| Formula | Symmetry | System | Theory | Cell volume per atom [Å^3/atom] | measured |
|---|---|---|---|---|---|
| SnSi2O6 | C2 | - | GGA-PBEsol | 14.1 | - |
| LiHgB2 | P-6m2 | at 6 GPa | PET-OMAD-S (machine-learned potential) | 11.7 | - |
| PbCdTe2 | No. 166 | uniaxial [0001] strain of -2.4% | PET-MAD-S 1.6 (machine-learned potential) | 31.2 | - |
| simple cubic Bi | - | - | PET-MAD-S 1.6 (machine-learned potential) | 34.5 | Bi (R-3m): volume = 35.39 Å³/atom (diffraction) |
| HfWC2 | No. 123 | - | PW91 | 11.4 | - |
| Ga4PAs2Sb | No. 121 | - | PBE+D3(BJ) | 23.7 | - |
| LiAgCl2 | No. 166 | uniaxial [0001] strain of -1% | GGA-PBE | 19.7 | - |
| Ba2LaTaO6 | R-3 | - | GGA-PBEsol | 15.9 | - |
| Al2PAs | No. 160 | - | r²SCAN+D4 | 21.5 | - |
| DyY2CoGe2 | No. 62 | - | GGA-PBE | 22.2 | - |
| orthorhombic perovskite BaPbO3 | - | (001) biaxial strain, ε = +0.8% | PET-OMat-S (machine-learned potential) | 16.7 | unstrained BaPbO3 (Imma): volume = 15.44 Å³/atom (diffraction) |
| ZnSnN2 | No. 156 | - | DFT-LDA | 13.3 | - |